Simulation summary

Calculations on the (11-20) surface plane of Li2NbBiO6 in #148 (10.4 Å film) with PBE yield an ionization potential of 7.12 eV. Calculations on the (110) surface plane of rutile titanium(IV) oxide (9.7 Å film) with PBE yield an ionization potential of 7.33 eV. As measured, it has an ionisation energy of 8 eV ((110) face). With LDA, we obtain for the (311) surface of CaCl2 in Fm-3m (10.0 Å film) an ionization potential of 8.19 eV. With LDA, we obtain for Si substituting for Al in a sheet of AlCl3 (1 in 8) an ionization potential of 5.46 eV. Calculations on the (010) surface plane of Cd3Zn2Se4Te in #8 (8.6 Å film) with PBE+D3 yield an ionization potential of 5.58 eV. Calculations on a 2D form of InGaSTe with PBE (remark: doubtful) yield an ionization potential of 4.50 eV. With r2SCAN, we obtain for the (0001) surface plane of tin(IV) oxide in #152 (6.3 Å film) an ionization potential of 8.19 eV. Measurements on SnO2 (P42/mnm) find an ionisation energy of 8.6 eV. With PBEsol, we obtain for the (110) surface of GeSiO4 in C2221 (10.0 Å film) an ionization potential of 8.08 eV. Calculations on the (110) surface plane of ordered Hf0.5Zr0.5O2 in #88 (3.6 Å film) with HSE06@PBE yield an ionization potential of 7.26 eV. With vdW-DF-cx, we obtain for the (11-20) surface plane of WZ indium monophosphide (10.4 Å film) an ionization potential of 5.37 eV. Measurements on InP (F-43m) find an ionisation energy of 5.7 eV (photoemission threshold). Calculations on a 2D form of diantimony triselenide in #62 (2 layers) with PBE+D2 yield an ionization potential of 4.96 eV. Experiment gives Sb2Se3 (orthorhombic, Pbnm setting, Pnma) an ionisation energy of 5.13 eV ((100) face, XPS valence band edge and secondary electron cut-off). With LDA, we obtain for the (100) surface of GeSi5 in Imm2 (7.8 Å film, hydrogen-capped) an ionization potential of 4.82 eV. Calculations on the (001) surface plane of B1 lead monosulfide (11.9 Å film) with PBE yield an ionization potential of 4.47 eV. Experimentally, PbS (Fm-3m) has an ionisation energy of 5 eV (photoemission threshold). Calculations on the (010) surface of Al4P3As in Cm (5.9 Å film) with PBE0@PBE (remark: doubtful: the step to a band edge, which was taken from another method's bands, may not hold here) yield an ionization potential of 6.36 eV. Calculations on a 2D form of bismuth sulphide in #166 (2 layers) with r2SCAN+rVV10 yield an ionization potential of 6.39 eV. With BLYP, we obtain for the (110) surface plane of K2HgO2 in #139 (8.3 Å film) an ionization potential of 3.36 eV.